crystal, symmetry, functional, calculated E_gap [eV], expt.
Ga4As3P, P-43m, DFT-PBEsol, 0.74, "Ga4As3P (alloy, F-43m): band gap 1.72 eV (film, photoluminescence)"